Task: estimate the HSE06+D3 result for WF3 (space group Pm-3m).
Answer: largest site-resolved magnetic moment 1.43 μ_B, saturation magnetization 0.00 T and min(E_non-FM) − E_FM -191 meV per magnetic atom

Q: What does r²SCAN give for LiRh2Bi (space group Fm-3m)?
A: The crystallographic density D_x is 11.25 g cm⁻³, the formation energy with respect to competing phases is 17 meV atom⁻¹, the cohesive energy is 3.98 eV per atom and the DOS at the Fermi level is 0.52 per eV per atom.

Q: What does HSE give for K2NaGaAs2 (space group Ibam)?
A: The calculated E_g^dir is 1.61 eV.

Q: What does r²SCAN give for Li2Cu7S6 (space group P3m1)?
A: The total magnetic moment per atom is 0.00 μ_B/atom.

Q: What does r²SCAN give for MnH2 (space group I4/mmm)?
A: The volume is 6.2 Å3/atom.

Q: What does PBE linear response, mean field give for Fe4Co4C (space group I4/mmm) (transition: Curie)?
A: The linear-response mean-field estimate of the Curie point is 1747 K.

Q: What does r²SCAN give for ZrMn6Sn4Ge2 (space group P6/mmm)?
A: The largest site-resolved magnetic moment is 2.87 μ_B, the saturation magnetization is 0.00 T, the unsigned degree of spin polarisation at E_F is 0.0 % and the min(E_non-FM) − E_FM is -11 meV per magnetic atom.

Task: estimate the r2SCAN+rVV10 result for CaIn4Cl6 (space group P4/mnc).
Answer: ΔH_f -1.46 eV per atom

Task: estimate the PBE with spin-orbit coupling, self-consistent result for Mn3Rh4Bi (space group R-3m).
Answer: magnetic anisotropy constant K (PBE, self-consistent) 1.67 MJ/m³ and MCA energy per magnetic site (SCF, PBE) 0.251 meV

Task: estimate the r²SCAN result for GdPaPt2 (space group Amm2) (species: O2 Sn).
Answer: energy liberated on incorporation of O2 11.05 eV per molecule, O2 mass uptake (step 1) 2.5 %, energy given off on taking up solid Sn 0.79 eV per Sn atom and first-step tin uptake by weight of starting material 22.9 %

Task: estimate the r²SCAN result for Mn2TiGe (space group Fm-3m).
Answer: volume 14.0 Å3/atom

Task: estimate the HSE result for NaYO2 (space group C2/c).
Answer: calculated energy gap 5.97 eV

Task: estimate the a learned potential result for TlBaI3 (space group Cmcm).
Answer: energy above this crystal of the lowest-lying other polymorph found in a search (ML potential only, both structures optimized) -46 meV atom⁻¹

Task: estimate the r2SCAN+U+rVV10 result for Fe3(PO4)2·8H2O (space group C2/m) (remark: the magnetic order is undecided).
Answer: largest site-resolved magnetic moment 3.49 μ_B, saturation magnetization 0.16 T and min(E_non-FM) − E_FM -3 meV per magnetic atom
Experimentally, it has an ordered moment of 3.46 μB (vivianite, single crystal, for Fe, 4.2 K, Fe_I site at 0,0,0, neutron diffraction).

Task: estimate the r²SCAN result for BN (space group Imm2).
Answer: total magnetic moment per atom 0.00 μ_B/atom

Task: estimate the r2SCAN+rVV10 result for TiSiO4 (space group I41/amd) (no spin).
Answer: ΔH_f -3.12 eV per atom

Q: What does HSE give for PbHf(BO3)2 (space group R-3)?
A: The calculated energy gap is 5.60 eV.

Task: estimate the r²SCAN result for ordered Hf0.75Ti0.25 (space group R3m).
Answer: ΔH_f 0.09 eV per atom

Task: estimate the r²SCAN result for Co6PdPt (space group P63/mmc).
Answer: total magnetic moment per atom 1.51 μ_B/atom

Q: What does r²SCAN give for Cs4BeSeF4 (space group P3m1)?
A: The calculated energy gap is 2.96 eV.

Q: What does HSE give for NaReO4 (space group I41/a)?
A: The calculated E_g^dir is 5.40 eV, the calculated band gap with SOC is 5.35 eV and the crystallographic density D_x is 5.22 g cm⁻³.
Experiment gives NaReO4 (I41/a) a density of 5.24 g/cm³.

Q: What does r²SCAN give for K2BaS2 (space group P-3m1)?
A: The ΔH_f is -1.68 eV per atom.

Task: estimate the r²SCAN result for La3Mg4Cd4 (space group R-3m) (remark: the magnetic order is undecided).
Answer: largest site-resolved magnetic moment 0.07 μ_B, saturation magnetization 0.02 T, unsigned degree of spin polarisation at E_F 7 % and min(E_non-FM) − E_FM 2 meV per magnetic atom

Q: What does r2SCAN+rVV10 give for MgAl2S4 (space group R-3m)?
A: The volume is 20.5 Å3/atom.
Experiment gives MgAl2S4 (Pnma) a volume of 19.10 Å³/atom (diffraction).